First-principles data

At the HSE06 hybrid DFT level, germanium monosulfide in Cmcm, No. 63 shows a computed E_gap of 0.59 eV. In the lab, GeS (phase not stated) shows a band gap of 1.65 eV (indirect, bulk).
According to GW (G₀W₀@r²SCAN), La₂OTeS in Ima2, No. 46 has a computed E_gap of 1.65 eV.
According to DFT (PBEsol), CdBe₃S₂Te₂ in Pm, No. 6 has a heat of formation of -0.57 eV per atom.
According to DFT-LDA, MgSnPSb in I212121 has a m_e* of 0.08 m0.
At the TM level, ScInSnAl in Pmmm, No. 47 shows a V/N of 20.7 Å^3/atom.
At the DFT (PBEsol) level, cubic calcium fluoride (+2% biaxial strain in the (110) plane) shows an E_strain of 4.648 meV atom⁻¹ and an average of the two in-plane principal stresses (tension taken as positive) of 2.727 GPa.
At the DFT (PBEsol) level, Mo₆RuCo in Pm-3, No. 200 shows a DOS near E_F (about ±0.2 eV) of 1.268 states/eV per atom, a spin polarisation near the Fermi level of -0.72 %, a Hill shear modulus of 105.6 GPa, a modulus of elasticity (Hill average) of 281.4 GPa, a c11 of 504.8 GPa and a c12 of 167.8 GPa.
According to DFT (PBEsol), InAl₄As₄Sb in Imm2, No. 44 has a hole effective mass (harmonic mean over directions) of 0.186 m0, a Hill shear modulus of 34.02 GPa, a modulus of elasticity (Hill average) of 86.78 GPa, a Poisson's ratio (Voigt–Reuss–Hill average) of 0.276 and a theoretical Vickers hardness (H_v, empirical model) of 5.136 GPa.
At the HSE06 hybrid DFT level, bismuth ferrite in Pm, No. 6 (remark: not the ground state) shows a computed E_gap of 2.85 eV.
According to rVV10, BaSrGe₄Sb₄ in P2/m, No. 10 has a computed E_gap of 0.00 eV.
According to PET-MAD-S 1.6 (machine-learned potential), chalcopyrite magnesium silicon nitride (remark: without LO-TO splitting) has a highest phonon wavenumber at q = 0 (without LO–TO splitting) of 879 cm-1. Experiment gives MgSiN2 (wurtzite-derived orthorhombic, Pna21) a highest zone-centre phonon of 1026 cm⁻¹ (powder, Raman).
According to DFT (PBEsol), K₂Li₂PtO₄ in C2/m, No. 12 (remark: without LO-TO splitting) has a highest phonon wavenumber at q = 0 (without LO–TO splitting) of 704 cm-1.
At the HSE06 hybrid DFT level, BaLa2O4 in Cmcm shows a heat of formation of -3.22 eV per atom.
According to PET-MAD-S 1.6 (machine-learned potential), SrMg₂In₂ in I4/mmm, No. 139 (remark: doubtful: it relaxed to a cell whose proportions differ from the given one's by over 8%) has a V/N of 28.7 Å^3/atom.
According to PET-MAD-S 1.6 (machine-learned potential), InGeSb in P63mc (on the lattice of InSnSb) (remark: without LO-TO splitting) has a highest phonon wavenumber at q = 0 (without LO–TO splitting) of 162 cm-1.
At the LAK level, Cs₄Au₂SbP in Amm2, No. 38 shows a hole effective mass (harmonic mean over directions) of 1.058 m0.